* graphitic ZnO: r2SCAN+rVV10 volume 11.2 Å³/atom [expt.: ZnO (P63mc): volume = 11.90 Å³/atom (293 K, diffraction)]